First-principles data

[HSEsol] sulvanite-type Cu₃NbS₄, +1% strain applied along the [001] axis: theoretical Eg = 2.65 eV
[PBE+D3(BJ)] TiS₂ [#164], +2.4% strain applied along the [11̄00] axis: avg. transverse strain εT = -0.411 %
[PBEsol] Pt₂LiIn [#123], at the lattice parameters of Pt₂CuIn: ρλ perpendicular to the c-axis = 10.96 10⁻¹⁶ Ω m², ρλ product along [001] = 8.454 10⁻¹⁶ Ω m²
[PET-OMAD-S (machine-learned potential)] FeZn₁₃ [#12], (001) biaxial strain, ε = +1.6%: mean atomic volume = 14.0 Å³/atom [experiment: unstrained FeZn13 (C2/m): volume = 14.66 Å³/atom (293 K, diffraction)]
[PBE] IrCu₂Al [#123]: density of states within about 0.2 eV of the Fermi energy = 0.545 states/eV per atom, mean Fermi speed = 4.265 10⁵ m/s
[PET-MAD-S 1.6 (machine-learned potential)] GeBiSbTe4, sheet, +1% uniaxial strain in its plane, at right angles to a shortest lattice vector: E_strained − E_unstrained = 0.480 meV/atom, uniaxial stress as force per unit width (positive for tension) = 0.681 N/m
[r²SCAN] HgZnSTe [#160]: lowest zone-center optical phonon frequency (negative if imaginary) = 30.64 1/cm
[SevenNet-l3i5 (machine-learned potential)] Li₂Cl₃ [#167] (remark: doubtful: it relaxed to a cell whose proportions differ from the given one's by over 8%): mean atomic volume = 20.4 Å³/atom
[PBEsol] LaNbSe₄ [#115], under 3 GPa pressure: density of states within about 0.2 eV of the Fermi energy = 0.333 states/eV per atom
[PBE] ScAl2N3 [Cmc21]: lowest zone-center optical phonon frequency (negative if imaginary) = 206.9 1/cm, average ε∞ = 5.443, orientationally averaged refractive index in the long-wavelength limit = 2.333
[PET-OMAD-S (machine-learned potential)] alpha-quartz GeO₂ [#154]: mean atomic volume = 13.6 Å³/atom [experiment: volume = 13.54 Å³/atom (298 K, diffraction)]
[MS2] ZrPt₂SnS₈ [#3] (remark: doubtful: it includes the strain energy of another functional's geometry): E_form = -0.69 eV per atom
[mBJ] AlGe₂TaO₆ [#225]: harmonic average of the effective mass of holes over crystal directions = 0.497 m_0
[rSCAN] YAlN₂ [#123]: E_form = -1.21 eV per atom
[PBE+D3(BJ)] WMoSe2Te2 [P-6m2]: mean atomic volume = 21.8 Å³/atom
[SevenNet-l3i5+D3(BJ) (machine-learned potential)] α-cristobalite SiO₂: mean atomic volume = 13.9 Å³/atom [experiment: volume = 14.40 Å³/atom (338 K, diffraction)]
[PBE] ZrTe₂, two-dimensional (2D) nanosheet, +1.5% equibiaxial in-plane strain: density of states within about 0.2 eV of the Fermi energy = 0.247 states/eV per atom, avg. in-plane σ2D (tension > 0) = 0.708 N/m
[vdW-DF] PbSn4Te5 [I4/mmm]: theoretical minimum direct band gap = 0.519 eV
[PBE] CsLaS₂ [#166], (0001) biaxial strain, ε = +2%: E_strained − E_unstrained = 5.620 meV/atom, half-trace of the in-plane stress tensor (compression negative) = 1.471 GPa
[r²SCAN] Ir₂Ni₆GeSi₇ [#6], (001) biaxial strain, ε = +0.5%: first-shell Ir bond distance (max.) = 2.887 Å, εzz (z normal to the (001) plane) = -0.512 %
[r²SCAN] Zr₂Nb₃N₅ [#166]: crystallographic density Dx = 7.857 g/cc, mean nearest-neighbour distance = 2.232 Å, a-axis lattice constant = 3.170 Å, length of lattice vector c = 38.70 Å, mean Zr-site bond distance (CN = 6) = 2.257 Å
[PBEsol] CdZrO₃ [#161], -3% strain applied along the [11̄00] axis: theoretical minimum direct band gap = 2.584 eV
[PBE] orthorhombic ZnGeN₂, (001) biaxial strain, ε = +3%: electron effective mass = 0.16 m_0
[LDA] BeMg [#187], under 8 GPa pressure: a-axis lattice constant = 2.727 Å, length of lattice vector c = 4.069 Å, crystallographic density Dx = 2.111 g/cc, mean nearest-neighbour distance = 2.573 Å, mean Mg-site bond distance (CN = 12) = 2.650 Å